Simulation summary

formula	symmetry	case	functional	remark	result	observed
B2 ZrRu	Pm-3m	+2.4% biaxial strain in the (001) plane, other dimensions held	DFT-PBE	-	D(E) averaged from about 0.2 eV below to about 0.2 eV above E_F 0.346 states/eV per atom; average Fermi velocity 5.872 10⁵ m/s; elastic strain energy 27.42 meV/atom; direction-averaged in-plane stress σ_ip (positive for tension) 9.819 GPa	-
CdS	P63/mmc, #194	-	DFT-PBEsol	-	volume per atom 20.0 Å3/atom	CdS (F-43m): volume 24.81 Å³/atom (diffraction)
ordered W0.6Mo0.4	C2/m, #12	-	EAM (force field)	-	volume per atom 15.9 Å3/atom	-
ordered AgCl0.25I0.75	P3m1, #156	uniaxial [11-20] strain of +1%	PBE+D3(BJ)	-	harmonic mean of the directional hole effective masses 0.649 m₀; elastic strain energy 0.116 meV/atom; uniaxial stress (+ tensile, − compressive) 0.147 GPa	-
Ga4AlSb5	I-4m2	-	MACE-MPA-0+D3(BJ) (machine-learned potential)	-	elastic constant C44 37.36 GPa; Poisson's ratio from the Hill-averaged bulk and shear moduli 0.300; calculated Vickers hardness (empirical relation) 3.894 GPa; longitudinal acoustic velocity (polycrystalline average) 4.130 km/s; polycrystalline shear wave velocity 2.209 km/s; Debye temperature from elastic constants 239.8 K	-
AlB3N4	P3m1, #156	under biaxial strain of -2% in the (11-20) plane	DFT-PBE	doubtful	harmonic mean of the directional hole effective masses 1.014 m₀	-
K2PbCdCl6	P4/mmm, #123	-	SevenNet-l3i5 (machine-learned potential)	-	volume per atom 33.1 Å3/atom	-
BaSrHfSnO6	Pmmm, #47	-	DFT-PBE	doubtful	harmonic mean of the directional hole effective masses 1.176 m₀	-